Simulation summary

Compound  Symmetry  System  Method  Remark  Result  expt.
LuCu3Se3  P-31m  -  HSE  -  calculated direct band gap 1.94 eV  -
Cs4Pb3P4S15  P1  -  r²SCAN  -  calculated direct band gap 2.70 eV  -
monoclinic Bi$_{2}$InO$_{2}$F$_{5}$  Cm, no. 8  -  HSE  -  calculated direct band gap 4.04 eV  -
Rb2AuICl3  Cmmm  -  HSE  -  calculated direct band gap 0.92 eV  -
hexagonal Ca$_{2}$CuZn$_{2}$As$_{3}$  P6$_{3}$/mmc, no. 194  -  HSE  -  calculated direct band gap 0.77 eV; D$_{calc}$ 4.99 g/cc; energy relative to competing phases -1 meV atom⁻¹  -
Cs2BaPuO6  Fm-3m  -  HSE  -  calculated direct band gap 2.41 eV  -
Li2EuSiO4  I-42m  -  r²SCAN  -  calculated direct band gap 1.15 eV  -
AuPO3  Ima2  -  HSE  -  calculated direct band gap 3.64 eV; D$_{calc}$ 4.38 g/cc; energy relative to competing phases 7 meV atom⁻¹  -
monoclinic Cd$_{3}$GaSb$_{3}$  P2$_{1}$/c, no. 14  -  r2SCAN+rVV10  -  calculated direct band gap 0.19 eV  -
tetragonal CaPdF$_{4}$  I4/mcm, no. 140  -  HSE  -  calculated direct band gap 3.49 eV; D$_{calc}$ 4.51 g/cc; energy relative to competing phases -9 meV atom⁻¹  density 4.58 g/cm³ (KBrF4 type, X-ray)
monoclinic LiSm$_{2}$AuO$_{6}$  P2$_{1}$/c, no. 14  spin-restricted  GGA-PBE  4f levels left out  calculated direct band gap 1.83 eV  -
BiMnO3  C2/c  -  HSE  -  calculated direct band gap 1.41 eV; D$_{calc}$ 8.44 g/cc  band gap 0.9 eV (monoclinic distorted perovskite, powder, soft X-ray emission and absorption); BiMnO3 (perovskite): density 8.43 g/cm³ (from unit-cell volume)
orthorhombic InAl$_{2}$P$_{3}$  Cmc2$_{1}$, no. 36  -  HSE  -  calculated direct band gap 2.74 eV; D$_{calc}$ 3.29 g/cc; energy relative to competing phases 4 meV atom⁻¹  -
rhombohedral CsYS$_{2}$  R3m, no. 160  -  HSE  -  calculated direct band gap 3.80 eV; D$_{calc}$ 4.07 g/cc  -
trigonal LiTiReO$_{6}$  P312, no. 149  -  HSE  -  calculated direct band gap 3.55 eV  -
tetragonal MnFeOF$_{3}$  P$\bar{4}$2$_{1}$m, no. 113  -  r2SCAN+U  -  calculated direct band gap 1.60 eV  -
monoclinic CoMn$_{2}$F$_{6}$  C2/c, no. 15  -  r2SCAN+U  -  calculated direct band gap 4.09 eV  -
Ba2CuHgO4  P4/mmm  -  HSE  -  calculated direct band gap 2.86 eV; D$_{calc}$ 6.81 g/cc  -
tetragonal ordered Sr$_{0.5}$Ca$_{0.5}$F$_{2}$  P4/nmm, no. 129  -  r²SCAN  -  calculated direct band gap 7.61 eV  -
Rb2PdI2Br4  No. 139  -  HSE  -  calculated direct band gap 0.75 eV  -
orthorhombic mercury sulfide  Pnma, no. 62  -  HSE  -  calculated direct band gap 2.86 eV  HgS (hexagonal, P3121): band gap 2.0 eV (300 K)
rhombohedral Cs$_{2}$Co$_{2}$O$_{5}$  R32, no. 155  -  r2SCAN+U+rVV10  -  calculated direct band gap 1.72 eV  -
yavapaiite-type KTi(SO4)2  -  -  r2SCAN+U  -  calculated direct band gap 1.97 eV  -
cubic double perovskite Ba$_{2}$ScTaO$_{6}$  -  -  HSE  -  calculated direct band gap 4.68 eV  band gap 4.66 eV (powder, diffuse reflectance)
tetragonal Li$_{2}$MgSiSe$_{4}$  I$\bar{4}$, no. 82  -  HSE  -  calculated direct band gap 3.89 eV  -
monoclinic Na$_{2}$Mg$_{2}$Si$_{2}$O$_{7}$  C2, no. 5  -  r²SCAN  -  calculated direct band gap 4.76 eV  -
rhombohedral FeInO$_{3}$  R3m, no. 160  -  r2SCAN+U  -  calculated direct band gap 2.00 eV  -
LiNbO3-type manganese titanate  -  -  r2SCAN+rVV10  -  calculated direct band gap 1.63 eV  -
tetragonal LuBiO$_{2}$I$_{2}$  P4mm, no. 99  -  HSE  -  calculated direct band gap 3.21 eV  -
hexagonal BaIn$_{2}$As$_{2}$  P6$_{3}$/mmc, no. 194  -  HSE  -  calculated direct band gap 0.08 eV  -
K2NaAlAs2  Ibam  -  HSE  -  calculated direct band gap 2.08 eV  -
hexagonal cesium iodide  P6$_{3}$/mmc, no. 194  -  HSE  -  calculated direct band gap 4.82 eV; D$_{calc}$ 3.61 g/cc  CsI (Pm-3m): band gap 6.2 eV, density 4.51 g/cm³ (298 K, unactivated)